{"formula": "α-cristobalite SiO2", "sg": "P41212", "case": "+2% uniaxial strain along [001]", "xc": "GGA-PBEsol", "calculated minimum direct band gap [eV]": 5.544, "measured": "unstrained SiO2 (P42/mnm): optical gap = 8.75 eV (single crystal, 290 K, optical absorption threshold)"}
{"formula": "Ge2SiN4", "sg": "Cc", "case": "under biaxial strain of -1.5% in the (100) plane", "xc": "HSE06@PBE", "calculated minimum direct band gap [eV]": 4.324}
{"formula": "lanthanum lutetium oxide", "sg": "P2_1/m", "xc": "HSE06@PBE", "calculated minimum direct band gap [eV]": 6.066, "measured": "LaLuO3 (perovskite, Pnma): optical gap = 5.6 eV"}
{"formula": "MoWS2Se2", "sg": "P3m1", "xc": "optB88-vdW", "calculated minimum direct band gap [eV]": 1.458, "measured": "MoWS2Se2 (alloy, P63/mmc): optical gap = 1.74 eV (nanostructure, UV-Vis absorbance)"}
{"formula": "InGa4N5", "sg": "R-3m", "xc": "PBEsol0", "calculated minimum direct band gap [eV]": 2.837, "measured": "In0.20Ga0.80N (alloy, P63mc): band gap = 2.4 eV (film, 298 K, n-type, corrected for Fermi energy using interpolated electron mass, resonant Raman scattering)"}
{"formula": "NbPb2ScO6", "sg": "Pmm2", "xc": "B3LYP", "calculated minimum direct band gap [eV]": 3.939, "measured": "NbPb2ScO6 (alloy, Pm-3m): band gap = 3.2 eV (optical absorption edge)"}
{"formula": "Al2SbBr", "sg": "Cm", "case": "fixed Ga2SbBr cell", "xc": "HSE06@PBE", "calculated minimum direct band gap [eV]": 0.700}
{"formula": "Mg4TeSeS2", "sg": "Cm", "xc": "revPBE", "calculated minimum direct band gap [eV]": 2.031}
{"formula": "La2YLuO6", "sg": "Pm", "case": "+1.6% biaxial strain in the (100) plane", "xc": "r2SCAN+D3(BJ)", "calculated minimum direct band gap [eV]": 4.425}
{"formula": "Zn3Mg2O5", "sg": "I-4m2", "xc": "SCAN", "calculated minimum direct band gap [eV]": 1.839, "measured": "Zn0.6Mg0.4O (alloy, wurtzite, P63mc): optical gap = 4.35 eV (film, 298 K, direct-gap plot, excitonic edge, barrier layer, optical transmittance)"}
{"formula": "Al2InSc3N6", "sg": "Cm", "case": "under biaxial strain of -0.75% in the (001) plane", "xc": "r2SCAN+D3(BJ)", "calculated minimum direct band gap [eV]": 1.633}
{"formula": "clinopyroxene magnesium metagermanate", "case": "+1.2% [001] uniaxial strain", "xc": "HSE06@PBE", "calculated minimum direct band gap [eV]": 4.611, "measured": "unstrained MgGeO3 (Pbca): optical gap = 5.68 eV (polycrystal, 295 K, diffuse reflectance)"}